We ran HSE06 on rhombohedral Ag3SSe3Ta [R3m, no. 160] and found that its cell volume per atom is 30.6 A^3/atom.

We ran MACE-MPA-0 (machine-learned potential) on cubic CCd2 [Fm-3m, no. 225] and found that its cell volume per atom is 17.4 A^3/atom.

When Al6P3As2Sb [P3m1] is calculated with PBEsol, the cell volume per atom is 22.5 A^3/atom.

We ran HSE12 on monoclinic AlGaS2Se [Cm, no. 8] ((100) biaxial strain, ε = +1%) and found that its cell volume per atom is 23.6 A^3/atom.

We ran GAM on TaNbAs4 [Cm] and found that its cell volume per atom is 17.9 A^3/atom.

We ran r2SCAN+D3(BJ)-ATM on rhombohedral AuBaSrZn [R3m, no. 160] and found that its cell volume per atom is 36.5 A^3/atom.

When monoclinic O11P4Pd2S [P2, no. 3] is calculated with r2SCAN, the cell volume per atom is 14.6 A^3/atom.

When tetragonal ClCs4I4Tl [I4, no. 79] (-0.8% [100] uniaxial strain) is calculated with PBEsol, the cell volume per atom is 50.4 A^3/atom.

When B2 PdCu [Pm-3m] (at 4 GPa) is calculated with SCAN, the cell volume per atom is 12.9 A^3/atom. In experiments on PdCu (Pm-3m) at ambient pressure, the volume is 13.34 Å³/atom (diffraction).

When LaAgNiZn [R3m] is calculated with HSE06, the cell volume per atom is 20.6 A^3/atom.

We ran r2SCAN on trigonal BaCaCu2P2 [P-3m1, no. 164] and found that its cell volume per atom is 20.7 A^3/atom.

We ran PBEsol on HfZrTaNb5S12 [P1] and found that its cell volume per atom is 20.4 A^3/atom.